Simulation summary

CaCuO2 in P4/mmm by PBEsol -> ΔEf -1.8 eV atom⁻¹
Cs2BaSn2Te4 in C2/m by MS1 -> ΔEf -1.0 eV atom⁻¹
PtSnS2Se2 in Pm, no. 6, 6 GPa by HSE06+D3(BJ) -> computed Eg (direct) 0.515 eV
Nb4Al3 intermetallic in P6/mmm, no. 191 by PBEsol -> bulk resistivity at room temperature 58 μΩ-cm
hafnium nickel silicide (HfNiSi2) in P4/nmm, no. 129 by r2SCAN -> ΔEf -0.6 eV atom⁻¹
W4Ru intermetallic in I4/mmm, no. 139, same cell size and shape as W4Ag by LDA -> D(E) averaged from about 0.2 eV below to about 0.2 eV above EF 1.169 states/eV per atom
CdZn4S2Te3 in R3m, no. 160, (10-10) biaxial strain, ε = -0.8% by HSE06 -> strain perpendicular to the (10-10) plane 0.666 %
AlBP2 in Pmn21 by v2-sregTM -> computed E_gap 0.7 eV
manganese gallium germanide (MnGaGe) in P4/nmm, no. 129 by HSE12s (remark: doubtful; without LO-TO splitting) -> top zone-centre optical mode 238 cm-1
silver lithium indium selenide (AgLiIn2Se4) in I-4, no. 82 by PBEsol -> elastic stiffness constant C13 36.34 GPa, elastic stiffness constant C33 53.41 GPa, elastic stiffness constant C44 19.70 GPa, VRH Poisson's ratio 0.351, polycrystalline longitudinal sound velocity 3.392 km s⁻¹, aggregate shear-wave velocity VS 1.625 km s⁻¹
ordered IrIn0.5Ga0.5 in P4/mmm, no. 123 by PBEsol -> ΔEf -0.2 eV atom⁻¹
KH in R3m by BLYP -> cell volume per atom 23 Å^3/atom [expt.: KH (Fm-3m): volume 23.15 Å³/atom (diffraction)]
MnCuGa intermetallic in P63/mmc, no. 194 by PET-OMat-S (machine-learned potential) -> lowest optical phonon frequency at Γ (imaginary shown as negative) 60.34 cm-1
rubidium cesium magnesium chloride (RbCsMgCl4) in I4mm, no. 107 by optB88-vdW (remark: doubtful: it includes the strain energy of another functional's geometry) -> ΔEf -2.2 eV atom⁻¹
copper silicide (CuSi) in Immm, no. 71, 5 GPa by r2SCAN (remark: without LO-TO splitting) -> top zone-centre optical mode 451 cm-1
SrCa5P3At3 in Cm, no. 8 by r2SCAN+D3(BJ) (remark: doubtful) -> electron band mass 0.49 m_e
CaZr2SeO8 in Cmmm, no. 65 by HSE06 (remark: without LO-TO splitting) -> top zone-centre optical mode 814 cm-1
In2Te5 in I4/m by LDA -> electron band mass 0.30 m_e
ordered Ge0.5Si2.5C in Amm2, no. 38 by PBEsol -> lowest optical phonon frequency at Γ (imaginary shown as negative) 69.48 cm-1
calcium titanium oxide (CaTiO3) in R-3, no. 148 by HSE06 -> computed Eg (direct) 5.485 eV [expt.: CaTiO3 (orthorhombic perovskite, Pnma): smallest direct gap 3.5 eV (Gamma-Gamma, approximate)]
magnesium zinc cadmium oxide (Mg4ZnCdO6) in C2/m, no. 12 by PBEsol -> aggregate shear-wave velocity VS 4.209 km s⁻¹, Debye temperature from elastic constants 644.7 K
tantalum selenide (Ta2Se3) in P21/m, no. 11, (100) biaxial strain, ε = +2.4% by HSE06 -> cell volume per atom 21 Å^3/atom
Ca3Ag2Zn2P4 in P-3m1 by PBEsol -> ΔEf -0.7 eV atom⁻¹
TaNb3SbN3 in Cm, no. 8 by PET-OMAD-S (machine-learned potential) -> lowest optical phonon frequency at Γ (imaginary shown as negative) 83.49 cm-1
Zn2CdGe3As6 in C2 by SevenNet-0 (machine-learned potential) (remark: without LO-TO splitting) -> top zone-centre optical mode 245 cm-1
Ti2Mo in C2/m by vdW-DF-cx -> cell volume per atom 16 Å^3/atom
lutetium sulfide (Lu4S) in R-3m, no. 166 by optB88-vdW (remark: doubtful: the cell isn't fully relaxed) -> D(E) averaged from about 0.2 eV below to about 0.2 eV above EF 1.135 states/eV per atom
Tl2ZnSiTe4 in I-42m, no. 121 by r2SCAN -> mh* (harmonic average over directions) 0.575 m_e
scandium gallium aluminum nitride (ScGa2AlN4) in Amm2, no. 38, [100] axis strained uniaxially by +0.75% by PBEsol -> E_strained − E_unstrained 0.430 meV/atom, tension-positive uniaxial stress 1.741 GPa
Cd5SSeTe3 in R3m, no. 160, [0001] axis strained uniaxially by +0.8% by LDA -> cell volume per atom 30 Å^3/atom
AuZn4 in Immm, on the lattice of AuAg4 by r2SCAN (remark: without LO-TO splitting) -> top zone-centre optical mode 111 cm-1
CsIn2NbTe4 in I-42m by LAK -> mh* (harmonic average over directions) 0.445 m_e